Simulation summary

When a sheet of Mo2SSe3 (+2% uniaxial strain along a shortest lattice vector) is calculated with RPBE, the calculated Eg^dir is 1.350 eV.
We ran SevenNet-l3i5 (machine-learned potential) on NbSi7C8 (space group R3m, #160) and found that its single-crystal elastic constant C44 is 73.31 GPa, its Voigt-Reuss-Hill Poisson ratio ν_VRH is 0.278, its longitudinal wave velocity of the polycrystalline aggregate is 9.556 km s⁻¹, its shear sound speed (polycrystalline) is 5.297 km s⁻¹ and its elastic-constant Debye temperature TD is 791.1 K.
When Hf2N2S (space group Immm, #71) is calculated with HSE06@PBE, the calculated Eg^dir is 3.296 eV.
We ran PET-OMAD-S (machine-learned potential) on HfTi (space group Pm-3m, #221) and found that its heat of formation is 0.13 eV atom⁻¹.
We ran PET-MAD-S 1.6+D3(BJ) (machine-learned potential) on NaSb (space group P21/c) and found that its atomic volume is 28.4 Å3/atom. As measured, it has a volume of 29.80 Å³/atom (diffraction).
When SrSnHfTiO6 (space group F-43m, #216) is calculated with DFT-PBEsol, the calculated Eg is 2.30 eV.
We ran PET-OMat-S (machine-learned potential) on RhCu2Al6 (space group C2/m, #12) ([100] axis strained uniaxially by -2%) and found that its strain energy Es is 2.544 meV per atom and its uniaxial stress (tension positive) is -2.481 GPa.
We ran DFT-PBEsol on PdNiGe2 (space group P2_1/m, #11) and found that its lattice parameter a is 5.521 Å, its b lattice parameter is 3.506 Å, its cell length c is 5.988 Å, its theoretical density is 8.893 g/cm³, its avg. NN distance rNN is 2.386 Å and its lattice angle β of the conventional cell is 90.31 deg.
When a free-standing 2D crystal of V2MoReSeS7 (at the lattice parameters of W2MoReSeS7) is calculated with DFT-PBEsol, the magnetization M is 0.08 μB per atom.
When Na9Ga4 (space group Cmcm, #63) is calculated with DFT (LDA), the D(E) averaged from about 0.4 eV below to about 0.4 eV above EF is 0.404 states/eV per atom.
When Y2ScAlO6 (space group P-6m2, #187) (at the lattice parameters of La2ScAlO6) is calculated with DFT-PBEsol, the conduction-band effective mass is 1.02 m0.
When Ti4CN3 (space group Pmmm, #47) (+4.5% equibiaxial strain in (001)) is calculated with DFT-PBEsol, the lattice parameter a is 3.124 Å, the b lattice parameter is 4.407 Å, the cell length c is 5.843 Å, the theoretical density is 5.067 g/cm³, the avg. NN distance rNN is 2.134 Å and the minimum distance from Ti to its nearest neighbors is 2.129 Å.